Computed values

* Nb₆Si₂O₁₁ (No. 12): r²SCAN E_f -2.43 eV per atom
* LuZn8Co15S32 (R-3m): r²SCAN V/N 16.1 Å³ per atom
* ordered W₀.₅Mo₀.₅Te₂(010) surface (No. 59): r²SCAN+rVV10 surface energy 0.19 J/m2
* Ag₂HgGeS₄ (No. 121): r²SCAN V/N 23.2 Å³ per atom
* TiNiSi(112̄1) surface (No. 189): r²SCAN surface energy 2.19 J/m2
* LaCu3Ti4O12 (Immm): HSE V/N 10.4 Å³ per atom
* Hg5Cd5Te2S8 (P-4): r²SCAN+rVV10 ρ_calc 6.41 g/cm³, formation energy ΔEcp relative to the most competing phases 34 meV/atom, E_coh 2.46 eV per atom
* Pd₂Ta₅N₄ (No. 194), non-spin-polarized: r²SCAN V/N 12.3 Å³ per atom
* Co2ZnGa4Ge (P2), (11-1) surface, no spin: r²SCAN+rVV10 surface energy 1.26 J/m2
* Zn₃AlAsSe₃ (No. 20): r²SCAN E_f -0.79 eV per atom
* SrCr₃O₄ (No. 223): r²SCAN shear modulus 88 GPa, elastic modulus 222 GPa
* RaPbS2 (P21/c), (010) surface: r²SCAN surface energy 0.22 J/m2
* Ruddlesden–Popper Sr₄Ru₃O₁₀ (No. 64): r²SCAN Wulff shape elongation 1, equilibrium morphology flatness 1.51, percentage area of the main crystallographic form in the equilibrium habit 45 %, average surface energy of the equilibrium crystal shape 1.00 J/m2, energy of formation for a particle 5 nanometres in size -2.068 eV per atom, sphericity Ψ of the equilibrium particle shape 0.85
* Li₂Cu₂SiTe₃Se (No. 62): r²SCAN net spin moment 0.00 μ_B/atom
* Ni₈MnO₉ (No. 162), neutral nickel vacancy (VNi), Ni-rich conditions: r²SCAN+U E_form 1.60 eV
* MgSe (No. 10): r²SCAN+rVV10 E_f -1.36 eV per atom; vs expt.: MgSe (phase not stated): formation enthalpy = -272.9 kJ/mol
* wurtzite ZnS (No. 186): HSE computed bandgap energy 3.50 eV; vs expt.: band gap = 3.91 eV (2H, 2 K, gap at Gamma)
* SrTaO₃ (No. 62), neutral oxygen vacancy (VO), O-rich conditions: r²SCAN E_form 6.01 eV
* GeSe (No. 63): r²SCAN+rVV10 compression modulus 29 GPa; vs expt.: GeSe (Pnma): bulk modulus = 37.9 GPa
* Ho₄PtTl (No. 216): r²SCAN (remark: 4f moments left out) net spin moment 0.00 μ_B/atom
* Ba₂Al₂S₅ (No. 15): HSE E_f -1.82 eV per atom
* Tl₂ReO₆ (No. 136): r²SCAN V/N 13.4 Å³ per atom
* GdYGaHf₃N₃ (No. 12): r²SCAN largest atom-resolved magnetic moment 6.91 Bohr magnetons, saturation magnetization 0.00 T, absolute DOS spin polarization at EF 0.00 %, energy advantage of parallel spin alignment over the best alternative arrangement -4 meV per magnetic atom
* YCu3Ga2Rh2O12 (Pn-3): r²SCAN shear modulus 102 GPa, elastic modulus 266 GPa